AgYCs<sub>2</sub>Cl<sub>6</sub> [Fm-3m], under biaxial strain of -1% in the (001) plane; DFT (PBEsol); direction-averaged hole mass m<sub>h</sub> (harmonic mean): 0.805 m_0; E(ε) − E(0): 1.029 meV per atom; avg. in-plane stress (+ = tension): -0.514 GPa
hcp Rh [P6<sub>3</sub>/mmc], uniaxial strain ∥ [0001]: +1%; PET-OMAD-S (machine-learned potential); mean atomic volume: 13.5 Å³ per atom; vs measured: unstrained Rh (Fm-3m): volume 13.75 Å³/atom (diffraction)
Ba<sub>3</sub>GeO<sub>4</sub> [Pm-3m]; DFT (PBEsol); minimum optical phonon frequency ω<sub>min</sub> at the Γ point (imaginary modes negative): -356.3 1/cm
Ga2SeS [R3m]; MACE-MPA-0 (machine-learned potential) (remark: doubtful: it includes the strain energy of another functional's geometry); formation energy per atom: -0.60 eV/atom
InBSb<sub>2</sub> [P-4m2], uniaxial strain ∥ [001]: +3%; RPBE (remark: doubtful); electronic density of states near the Fermi level (within about 0.2 eV): 0.141 states/eV per atom
Al<sub>2</sub>GaInO<sub>6</sub> [R3], under biaxial strain of -1.2% in the (0001) plane; PBE+D3(BJ); E(ε) − E(0): 4.462 meV per atom; avg. in-plane stress (+ = tension): -6.043 GPa
ZnCd<sub>7</sub>S<sub>8</sub> [P3m1], under biaxial strain of +1.6% in the (11-20) plane; HSE06@PBE; calculated minimum direct band gap: 2.035 eV
Al2SeS [P-6m2], on the lattice of Ga2SeS; GW (G0W0 from PBEsol); calculated energy gap: 1.93 eV
NiCu2Zn [P4/mmm], at 6 GPa; DFT (PBEsol); mean atomic volume: 11.1 Å³ per atom; vs measured: NiCu2Zn (P4/mmm) at ambient pressure: volume 12.01 Å³/atom (diffraction)
MnBr<sub>2</sub> [P-3m1]; vdW-DF2 (remark: not the ground state; without LO-TO splitting); top zone-centre optical mode: 197 1/cm
BiZnLiS<sub>4</sub> [I-4], pressure: 0.5 GPa; PET-MAD-S 1.6 (machine-learned potential); mean atomic volume: 24.1 Å³ per atom
Co<sub>7</sub>Mn [P4/mmm], under biaxial strain of +2% in the (001) plane; DFT (PBEsol); out-of-plane strain normal to (001): -2.924 %
AlB2-type ZrB<sub>2</sub>, uniaxial strain ∥ [11-20]: +3.6%; r2SCAN meta-GGA; electronic density of states near the Fermi level (within about 0.2 eV): 0.104 states/eV per atom; E(ε) − E(0): 20.93 meV per atom; uniaxial stress (tension positive): 17.69 GPa
Ti<sub>2</sub>La<sub>3</sub>N<sub>3</sub>O<sub>4</sub> [Immm]; r2SCAN meta-GGA (remark: doubtful: it includes the strain energy of another functional's geometry); formation energy per atom: -2.82 eV/atom
GaInSe<sub>2</sub>, ultrathin sheet, uniaxial strain ε<sub>xx</sub> = +1.6%, x ∥ shortest lattice vector; DFT (PBE) (remark: doubtful); CBM depth below vacuum: 4.51 eV
ordered Ba0.5Sr0.5Fe2Se3 [Amm2], ferromagnetic; DFT (PBE); formation energy per atom: -0.77 eV/atom
TiHfPbCaO<sub>6</sub> [Pm]; WC (remark: doubtful: the cell's symmetry or starting geometry may have kept it from a lower structure); electron band mass: 0.96 m_0
AlEuGe [P-6m2]; MACE-MPA-0 (machine-learned potential); formation energy per atom: -0.56 eV/atom
Al<sub>3</sub>LiGd [I4mm], in the GdCuAl<sub>3</sub> lattice; PW91; electronic density of states near the Fermi level (within about 0.2 eV): 0.298 states/eV per atom; spin polarization near E<sub>F</sub>: -21.91 %; maximum local spin moment: 7.008 Bohr magnetons
SnSiO<sub>4</sub> [C2], under biaxial strain of -2% in the (001) plane; DFT (PBE); longest center-to-vertex distance in the Si coordination polyhedron: 1.643 angstrom; out-of-plane strain normal to (001): 0.782 %
CuAg<sub>2</sub>Co [P2/m], under biaxial strain of +0.8% in the (010) plane; optB88-vdW; total magnetic moment per atom: 0.35 μ_B/atom
WMoO<sub>5</sub> [I4mm]; DFT-LDA; theoretical density: 4.920 g/cm^3; average nearest-neighbor distance: 1.861 angstrom; a: 5.199 angstrom; lattice constant c: 8.987 angstrom; ⟨d⟩ from the Mo site to its 5 NNs: 1.877 angstrom
Sr7FeIr2O12 [R32]; PBE+U; maximum local spin moment: 4.170 Bohr magnetons
Ga2PAs [Ima2]; vdW-DF-cx (remark: doubtful: it includes the strain energy of another functional's geometry); relative energy E<sub>rel</sub> (reference: P-4m2 ordering): 0.851 meV per atom